Simulation summary

[DFT-r2SCAN] β-NaFeO2-type CdGeN2, (010) surface plane, 3.4 Å thick film: computed min. direct gap = 1.837 eV
[sX-LDA] Al2ZnSe4 (space group I-42m, no. 121), (101) surface plane, 14.6 Å thick film: computed min. direct gap = 2.584 eV [lab value: bulk Al2ZnSe4 (I-4): band gap 3.52 eV (13 K, optical energy gap)]